We ran r2SCAN+D4 on CaC2-type CeC₂ and found that its volume is 15 Å³ per atom. As measured, it has a volume of 16.21 Å³/atom (diffraction).